Simulation summary

crystal; symmetry; case; functional; remark; result; lab value
cubic lithium zinc nitride (LiZnN); F-43m; -; WC; -; formation energy -0.31 eV per atom; formation enthalpy = -137 kJ/mol (powder, high-temperature oxide melt drop solution calorimetry)
tetragonal YC2; I4/mmm; +2.25% shear strain between [001] and [100]; MACE-MPA-0 (machine-learned potential); -; lowest zone-center optical phonon frequency (negative if imaginary) 283.4 cm⁻¹; -
tetragonal rubidium nitride (RbN2); I4/mmm; keeping the RbO2 lattice; PBE+D3; -; "electronic density of states near the Fermi level (within about 0.2 eV) 0.689 states/eV per atom; Fermi velocity averaged over the Fermi surface 3.185 10⁵ m/s; C11 31.93 GPa; C12 39.09 GPa; C13 1.13 GPa; C33 68.82 GPa"; -
rock-salt BaSe; -; -; rev-vdW-DF2; -; calculated VBM–CBM gap 1.91 eV; band gap = 3.6 eV
rhombohedral CdZnSSe; R3m; -; LDA; -; direction-averaged hole mass mh (harmonic mean) 0.217 m_e; -
trigonal gallium aluminum nitride (Ga2AlN3); P3m1; -; GGA-PBEsol; -; volume per atom 11.1 A^3/atom; -
antifluorite Mg2Sn; -; ε_biax = +3% in the (001) plane; PET-MAD-S 1.6 (machine-learned potential); -; "strain energy per atom 12.70 meV/atom; average in-plane stress (tensile positive) 2.519 GPa"; -
zinc-blende ZnS; F-43m; +2.4% biaxial strain in the (001) plane; GGA-PBEsol; -; volume per atom 19.5 A^3/atom; unstrained ZnS (F-43m): volume = 19.09 Å³/atom (diffraction)
Al2AsSb; P-4m2; -; r²SCAN; -; formation energy -0.42 eV per atom; -
Nb3Ir; Pm-3n; -; r²SCAN; -; room-temperature resistivity 30.0 μΩ-cm; -
B2 MgAg; Pm-3m; -; LDA; -; "C44 69.03 GPa; intraband plasma frequency ωp (isotropic average) 8.742 eV; mean ρ0 × λ over crystal directions 8.886 10⁻¹⁶ Ω m²; Poisson's ratio (Voigt–Reuss–Hill average) 0.306; polycrystalline longitudinal sound velocity 4.631 km s⁻¹; vt (polycrystal) 2.447 km s⁻¹"; C44 = 47.55 GPa (single crystal, 300 K, ultrasonic pulse-echo)
zinc-blende Si0.5Ge0.5; -; ε_biax = -1.6% in the (001) plane; GGA-PBE; without LO-TO splitting; maximum zone-center phonon frequency (no LO-TO splitting) 409 cm⁻¹; Si0.5Ge0.5 (diamond-type random alloy, Fd-3m): highest zone-centre phonon = 490 cm⁻¹ (film, 300 K, Raman scattering)
hexagonal titanium molybdenum nitride (TiMoN2); P-6m2; -; rSCAN; -; "electronic density of states near the Fermi level (within about 0.2 eV) 0.292 states/eV per atom; Fermi velocity averaged over the Fermi surface 2.182 10⁵ m/s"; -
alpha-NiS; P6_3/mmc; under uniaxial strain of -1.6% in the [1-100] direction; r²SCAN; doubtful; Fermi velocity averaged over the Fermi surface 3.198 10⁵ m/s; -
GaAlN2; Pmc21; -; r2SCAN+D3(BJ); -; average electron effective mass 0.26 m_e; -
CdSe; Cmc21; -; GGA-PBEsol; -; calculated VBM–CBM gap 0.53 eV; CdSe (P63mc): band gap = 1.7 eV (bulk)
trigonal Pd-Ag compound Pd2Ag3; P-3m1; -; GGA-PBE; doubtful; electronic density of states near the Fermi level (within about 0.2 eV) 0.366 states/eV per atom; -
Ag; Fm-3m; -; MACE-MPA-0 (machine-learned potential); -; volume per atom 18.0 A^3/atom; volume = 17.06 Å³/atom (diffraction)
tetragonal B2PSb; P-4m2; under an applied pressure of 2 GPa; GGA-PBEsol; -; dilatation ΔV/V -1.462 %; -
hawleyite (CdS); -; under an applied pressure of 0.5 GPa; LDA; -; calculated Eg (direct) 0.861 eV; CdS (sphalerite, F-43m) at ambient pressure: band gap = 2.42 eV (298 K)
cristobalite-type BPO4; -; -; r²SCAN; -; volume per atom 10.5 A^3/atom; volume = 10.38 Å³/atom (diffraction)
tetragonal HfH2; -; +1.6% biaxial strain in (001), no Poisson relaxation; r²SCAN; -; "resistivity–mean free path product in the basal plane 19.78 10⁻¹⁶ Ω m²; ρ0λ along c 19.24 10⁻¹⁶ Ω m²; strain energy per atom 4.887 meV/atom; average in-plane stress (tensile positive) 5.497 GPa"; -
trigonal BV2; P-3m1; -; PET-OMAD-S (machine-learned potential); -; lowest zone-center optical phonon frequency (negative if imaginary) 254.9 cm⁻¹; -
moissanite-6H (SiC); -; uniaxial ε_[0001] = +1.6%, ε⊥ = 0; GGA-PBEsol; -; "mean nearest-neighbor separation 1.892 Å; shortest C–X distance (X in the first shell) 1.891 Å; largest C–ligand distance in the first coordination shell 1.918 Å"; -